How well do first-principles methods describe α-ZnP2 (P43212)?

C33
- calculated, DFT (r2SCAN): 134 GPa
- experiment: 115.7 GPa (single crystal, ultrasonic velocities)

C11
- calculated, DFT (r2SCAN): 126 GPa
- experiment: 102.1 GPa (by ultrasound, on a single crystal)

Shear modulus
- calculated, r2SCAN+rVV10: 47 GPa
- calculated, DFT (r2SCAN): 47.5 GPa
- experiment: 39.3 GPa (by ultrasound, on a single crystal)